Simulation summary

compound & space group & case & method & remark & result & expt. \\
\hline
C34H16 & P21/c & (001)-plane biaxial strain: -0.75% & HSE06+D3 & - & average volume per atom 9.3 A^3/atom & unstrained C34H16 (P21/c): volume = 9.23 Å³/atom (100 K, diffraction) \\
RbBaHgBi & F-43m & - & DFT-HSE06 & - & lattice constant a 8.589 angstrom; theoretical density 6.630 g/cm³; average nearest-neighbor distance 3.719 angstrom & - \\
ordered Hf0.75Ti0.25RhSi & Cc & - & PET-OMAD-S (machine-learned potential) & - & bulk modulus K 180 GPa & - \\
Hg2 S1 Se5 Zn4 & Cm & - & DFT-r2SCAN & - & average volume per atom 24.3 A^3/atom & - \\
Nb1 Si1 V2 & Ama2 & (100)-plane biaxial strain: -0.5% & DFT-HSE06 & - & near-Fermi-level density of states (DOS, window half-width ≈ 0.2 eV) 0.698 states/eV per atom; energy relative to the unstrained structure 0.829 meV/atom; average in-plane stress (tensile positive) -2.001 GPa & - \\
Hf1 Pb1 Pd1 & Pnma & - & DFT-PBEsol & - & near-Fermi-level density of states (DOS, window half-width ≈ 0.4 eV) 0.538 states/eV per atom & - \\
cubic perovskite BaFeO3 & - & [001] axis strained by +2.4%, remaining dimensions unchanged & DFT-HSE06 & - & total magnetic moment per atom 0.80 μB per atom & unstrained BaFeO3 (cubic perovskite, Pm-3m): saturation moment per atom = 0.7 μB (powder, in a saturating field, magnetisation) \\
Rb3K2LiP2 & R-3m & - & mBJ & doubtful & hole eff. mass (directional harmonic avg.) 2.266 m₀ & - \\